rhombohedral alane (AlH3) in No. 167 by DFT-LDA -> volume 8 A^3/atom; vs experiment: AlH3 (Pnnm): volume = 9.52 Å³/atom (293 K, diffraction)
layered LCO, under an applied pressure of 6 GPa by PBE+U -> volume 8 A^3/atom; vs experiment: LiCoO2 (R-3m) at ambient pressure: volume = 8.04 Å³/atom (298 K, diffraction)
orthorhombic distrontium silicide (Sr2Si) in No. 62 by PET-OMAD-S (machine-learned potential) -> volume 32 A^3/atom; vs experiment: volume = 33.35 Å³/atom (diffraction)
RbO3Br in R3m by optB88-vdW -> volume 18 A^3/atom
gallium arsenide (GaAs), under an applied pressure of 2 GPa by DFT (PBE) -> volume 23 A^3/atom; vs experiment: GaAs (F-43m) at ambient pressure: volume = 22.59 Å³/atom (diffraction)
auricupride (AuCu3), under an applied pressure of 4 GPa by DFT-LDA -> volume 12 A^3/atom; vs experiment: AuCu3 (Pm-3m) at ambient pressure: volume = 13.08 Å³/atom (diffraction)
fcc Ir in Fm-3m by DFT (PBE) -> volume 14 A^3/atom; vs experiment: volume = 14.15 Å³/atom (diffraction)
rhombohedral potassium lanthanum sulfide (KLaS2) in No. 166, +1.5% equibiaxial strain in (0001) by DFT (PBEsol) -> volume 29 A^3/atom; vs experiment: unstrained KLaS2 (R-3m): volume = 28.79 Å³/atom (300 K, diffraction)
hexagonal MgZnTe2 in No. 186 by LDA+U -> volume 30 A^3/atom
tetragonal Ti2VCN2 in No. 139 by optB86b-vdW -> volume 9 A^3/atom
cubic Ga4PAs3 in No. 215 by DFT (PBEsol) -> volume 22 A^3/atom
ZnO in F-43m, +2.25% biaxial strain in the (001) plane by r2SCAN+rVV10 -> volume 12 A^3/atom; vs experiment: unstrained ZnO (P63mc): volume = 11.90 Å³/atom (298 K, diffraction)
hexagonal TiMoN2 in No. 187 by DFT-LDA -> volume 9 A^3/atom
tetragonal Zn2TeSe in No. 115 by vdW-DF-cx -> volume 26 A^3/atom
Os in P63/mmc, +0.8% biaxial strain in the (0001) plane by optB86b-vdW -> volume 14 A^3/atom; vs experiment: unstrained Os (P63/mmc): volume = 13.99 Å³/atom (diffraction)
trigonal Zn2STe in No. 156, +3% equibiaxial strain in (0001) by DFT (PBEsol) -> volume 24 A^3/atom
Na2BrCl in P4/mmm by PET-OMAD-S (machine-learned potential) -> volume 24 A^3/atom
rhombohedral KS3Br in No. 160 by r2SCAN meta-GGA -> volume 32 A^3/atom
cubic barium fluoride in No. 225 by DFT-LDA -> volume 19 A^3/atom; vs experiment: volume = 19.86 Å³/atom (diffraction)
BaAlGeH in P3m1, at 2 GPa by DFT (PBEsol) -> volume 20 A^3/atom; vs experiment: BaAlGeH (P3m1) at ambient pressure: volume = 21.32 Å³/atom (300 K, diffraction)
cadmium telluride (CdTe), +1.5% equibiaxial strain in (111) by DFT (PBEsol) -> volume 34 A^3/atom; vs experiment: unstrained CdTe (F-43m): volume = 34.01 Å³/atom (diffraction)
rhombohedral RbScS2 in No. 166 by WC -> volume 24 A^3/atom; vs experiment: volume = 23.98 Å³/atom (293 K, diffraction)
TiTaW2 in P4mm by DFT (PBEsol) -> volume 16 A^3/atom
cubic AgRh3 in No. 221 by PET-OMAD-S (machine-learned potential) -> volume 14 A^3/atom